First-principles data

1. Pd (Fm-3m): CHGNet 0.3.0 (machine-learned potential) Hill shear modulus 30.66 GPa, aggregate Young's modulus Y (VRH) 86.49 GPa, C11 183.1 GPa, C12 150.3 GPa, C44 46.64 GPa, Voigt-Reuss-Hill Poisson ratio ν_VRH 0.411; vs experimental value: shear modulus = 43.6 GPa (fcc, 298 K, annealed), Young's modulus = 121 GPa (isotropic mean value), C11 = 227.1 GPa (single crystal, 300 K), C12 = 176.04 GPa (single crystal, 300 K), C44 = 71.7 GPa (fcc, 298 K), Poisson's ratio = 0.375
2. CaC2-type C2Lu: MACE-MPA-0 (machine-learned potential) (remark: without LO-TO splitting) highest optical phonon frequency at Γ 1651 cm⁻¹
3. Cl6Cu2Re (R-3): r2SCAN+rVV10 (remark: not the ground state) magnetic moment per atom 0.3 μB/atom
4. AgMo (Pm-3m): MACE-MPA-0 (machine-learned potential) E_form 1.0 eV per atom
5. AuF4K2 (C2/m), initialized in the C2/m phase: PBEsol (remark: doubtful) density of states within about 0.4 eV of the Fermi energy 0.347 states/eV per atom
6. C3K2La2O12Si (Pm), +1.5% isotropic strain within the (001) plane: PBEsol distance from carbon to the furthest atom in its first coordination sphere 1.309 Å, ε_⊥ (normal to the (001) plane) -1.995 %
7. Al3In2N8Y3 (Cm), -2.4% isotropic strain within the (001) plane: SevenNet-0 (machine-learned potential) volume 12 Å³ per atom
8. Al2PAs (R3m), -1.2% biaxial strain in the (11-20) plane: PBE0@PBE calculated band gap 2.6 eV
9. 4H-Ge (P63/mmc), -4.5% biaxial strain in the (0001) plane, other dimensions held: PBE0 calculated band gap 1.3 eV
10. TaNb5C6 (P-6m2): PBEsol density of states within about 0.4 eV of the Fermi energy 0.744 states/eV per atom
11. layered LiNbO2: PET-MAD-S 1.6 (machine-learned potential) volume 10 Å³ per atom; vs experimental value: volume = 9.66 Å³/atom (diffraction)
12. AlInSe2 (Cm): PBE0@PBE calculated band gap 2.4 eV